Computed values

With GGA-PBEsol, we obtain for ordered Mg0.5Hg0.5Se [#6] (-0.5% biaxial strain in the (001) plane) a mean atomic volume of 27.4 Å³ per atom.

As measured, BiNaCs2F6 (Fm-3m) has a volume of 19.40 Å³/atom (diffraction). Calculations on double perovskite BiNaCs2F6 with PBEsol+D3(BJ) yield a mean atomic volume of 18.4 Å³ per atom.

Calculations on MnNiCl4 [P4/nbm] with GGA-PBEsol yield a mean atomic volume of 19.1 Å³ per atom.

With GGA-PBEsol, we obtain for SnSi2Ge3 [#9] (+1.5% biaxial strain in the (001) plane) (remark: doubtful: the gap is so narrow that the bands may be crossed or inverted) a computed lowest direct band-gap energy E_dir of 0.082 eV.

With r²SCAN, we obtain for YIn2GaAs4 [Pmm2] (remark: doubtful: it includes the strain energy of another functional's geometry) a formation enthalpy of -0.43 eV per atom.

With rVV10, we obtain for W3NbSe8 [#187] (remark: without LO-TO splitting) a maximum zone-center phonon frequency (no LO-TO splitting) of 302 cm-1.

Calculations on TaNbSe5 [I4mm] with SevenNet-l3i5 (machine-learned potential) yield a mean atomic volume of 42.2 Å³ per atom.

Calculations on GeSiO4 [Cc] with GGA-PBEsol yield a formation enthalpy of -2.27 eV per atom.

Calculations on Ni4SiGe [P-6m2] with RPBE yield a mean atomic volume of 11.8 Å³ per atom.

With GGA-PBE, we obtain for a sheet of TaHf2S2Se4 (+0.75% biaxial strain in its plane) a computed energy gap of 0.00 eV.

With PW91, we obtain for Zn2AgCo [#123] (-1% biaxial strain in the (001) plane) (remark: doubtful) a density of states N(E) averaged over approximately E_F ± 0.2 eV of 0.573 states/eV per atom.

With PET-OMat-S+D3(BJ) (machine-learned potential), we obtain for BiSbTe3 [R3m] a mean atomic volume of 32.9 Å³ per atom.

With GGA-PBE, we obtain for Sn12Co4Ho [#204] a formation enthalpy of -0.07 eV per atom.

With SevenNet-0 (machine-learned potential), we obtain for ordered Zn0.5Hg0.5S [#115] (+0.75% uniaxial strain along [100]) a ΔE vs. the undeformed cell of 0.226 meV per atom and a stress along the uniaxial loading direction (positive for tension) of 0.409 GPa.

With GLLB-SC, we obtain for α-Al2O3 [#167] a CBM effective mass of 0.42 mₑ.

With GGA-PBE, we obtain for AlB2N3 [Cm] (+2% uniaxial strain along [001]) a mean atomic volume of 8.9 Å³ per atom.

In experiments on unstrained ZnS (phase not stated), the electron mass is 0.28 m_e (300 K). Calculations on 6H-ZnS [#186] (-1.5% biaxial strain in the (0001) plane) with GGA-PBE yield a CBM effective mass of 0.17 mₑ.

Calculations on GaAlO3 [#155] with LDA (remark: doubtful) yield a directionally averaged hole effective mass (harmonic mean) of 1.483 mₑ.

In the lab, PbBr2 (Pnma) shows a band gap of 4.1 eV (8 K, two-photon excitation spectroscopy). Calculations on PbBr2 [#136] with r²SCAN yield a computed lowest direct band-gap energy E_dir of 3.125 eV.

With GGA-PBEsol, we obtain for GeSi3C4 [P3m1] (+1.5% biaxial strain in the (0001) plane) a low-frequency dielectric constant of 10.9.

Calculations on Ag3HBr2 [#164] with SevenNet-0 (machine-learned potential) yield a formation enthalpy of -0.06 eV per atom.

Calculations on ZnCl2 [#166] with vdW-DF-C09 yield a lowest q = 0 optical phonon frequency ν_opt (minus sign if imaginary) of 139.1 cm-1.

Calculations on Ni5Y [#191] with rev-vdW-DF2 yield a density of states N(E) averaged over approximately E_F ± 0.2 eV of 1.024 states/eV per atom, a spin polarization around the Fermi energy of -20.38 % and a maximum atom-resolved spin moment of 0.319 μ_B.

Calculations on AlCuTa [#38] (at 6 GPa) with GGA-PBEsol yield a mean atomic volume of 13.8 Å³ per atom.